Calculated properties

PBEsol predicts that an YTiNbIr₂(100) slab (I4̄m2) (thickness t = 6.5 Å) has a surface energy σ of 2.1 J m-2.

r2SCAN predicts that a Ca₂NiCuSn₄(110) slab (Amm2) (thickness t = 7.8 Å) has a mean density of states in a window of roughly ±0.2 eV centred on EF of 0.603 states/eV per atom.

r2SCAN predicts that the (110) surface of RbCrCl3 (C2/c) (12.0 Å film) (remark: not the ground state) has a calculated bandgap of 1.1 eV.

HSE06 gives a neutral N-on-C antisite (next to 1 H) in a sheet of CuC3NH4I (40-atom cell) (remark: doubtful) an electron affinity (EA) of 3.1 eV.

HSE06 predicts that Rb₄OBr₂ (I4/mmm) has a lattice constant a of 5.482 angstrom, a unit cell dimension c of 17.38 angstrom, a calculated density of 3.290 g/cm³, a mean nearest-neighbour (NN) spacing of 2.942 angstrom and a mean nearest-neighbor distance dNN(Rb) of 2.710 angstrom. Measurements on Rb4OBr2 (I4/mmm) find a = 5.444, c = 17.25 Å (diffraction).

GAM gives a CaZr₄Zn₅(101) slab (P4/mmm) (thickness t = 9.9 Å) a mean density of states in a window of roughly ±0.2 eV centred on EF of 1.026 states/eV per atom.

PBEsol predicts that the (101) surface of MgZr3Co2 (P4/mmm) (11.8 Å film) has a surface energy σ of 1.8 J m-2.

r2SCAN gives orthorhombic PdGe a mean density of states in a window of roughly ±0.4 eV centred on EF of 0.269 states/eV per atom.

SOGGA gives SrNiIn (Pnma) (remark: doubtful: it includes the strain energy of another functional's geometry) an E_f of -0.2 eV per atom.

PBEsol predicts that ordered W₀.₂Mo₀.₈Rh (P4/mmm) has a bulk modulus B of 302 GPa.

HSE06 gives a TiTaO₄(010) slab (P2/c) (thickness t = 16.9 Å) (remark: doubtful) an electron affinity (EA) of 3.5 eV.

PBEsol predicts that PtAu5Ag4 (P4/mmm) has an E_f of 0.0 eV per atom.

LDA gives a Hf atom occupying a Zn lattice site (site 2 of 2) in 4H-ZnS (1 out of 16) a cell spin magnetic moment of 0.006 Bohr magnetons and a max. atomic spin moment ms of 0.003 Bohr magnetons.

HSE06 predicts that a neutral vacant Mo site (site 1 of 2) in TaMo₂ReSe₈ (Pmm2) (calculated in a cell of 24 atoms) (remark: doubtful) has a cell spin magnetic moment of 0.089 Bohr magnetons.

HSEsol predicts that Ti₂NbWCo₂ (I4/mmm) has a calculated bandgap of 0.0 eV.

PBEsol gives a (100) film of TaVMo (about 8 Å thick (on the ordered crystal's own axes), with Cr for the outermost V) a mean nearest-neighbour (NN) spacing of 2.576 angstrom, a thickness excluding van der Waals radii of 6.086 angstrom and a distance from a substituted site to the nearest host atom in the film of 2.552 angstrom.